Calculated properties

crystal  symmetry  experiment  theory  mean atomic volume [Å^3/atom]
PdLaLi  No. 189  -  PET-OMAD-S (machine-learned potential)  21.5
SrCa2Cu3O6  C2/m  -  HSE06  12.2
Be8Hf3Zr  Fmmm  -  PBEsol  13.0
SrO₂ (strontium peroxide)  No. 71  SrO2 (I4/mmm): volume 13.76 Å³/atom (diffraction)  PBEsol  14.9
Ni6Co2CuIn6  R-3  -  PBEsol  15.4
PtPdNi2  R3m  -  PBEsol  12.9
L21 InPd₂Zr  -  -  r2SCAN  17.8
Hg₂NCl  No. 194  -  r2SCAN  26.5